Simulation summary

Measurements on BaNiO3 (P63mc) find a volume of 13.20 Å³/atom (diffraction). barium nickel trioxide (space group #186) was studied in DFT-LDA (remark: doubtful), where its volume equals 13 Å³/atom.